In experiments on BaTiO3 (tetragonal, P4mm), the smallest direct gap is 3.05 eV (single crystal, 298 K, from k^2 extrapolation, optical absorption edge).
Q: What does r²SCAN give for rhombohedral barium metatitanate?
A: The calculated E_g (direct) is 3.188 eV.

Experimentally, Ag3PS4 (Pmn21) has a band gap of 2.43 eV (powder, diffuse reflectance).
Q: What does HSE give for silver orthothiophosphate (Ag3PS4) (#31)?
A: The calculated E_g (direct) is 2.273 eV.

Task: estimate the HSE06@PBE result for zinc metasilicate (ZnSiO3) (#155) (ε_[11-20] = +1.5%, uniaxial).
Answer: calculated E_g (direct) 5.625 eV

Task: estimate the HSEsol result for a two-dimensional crystal of zirconium disulphide (ZrS2) (isotropic in-plane strain of +1.5%).
Answer: calculated E_g (direct) 2.585 eV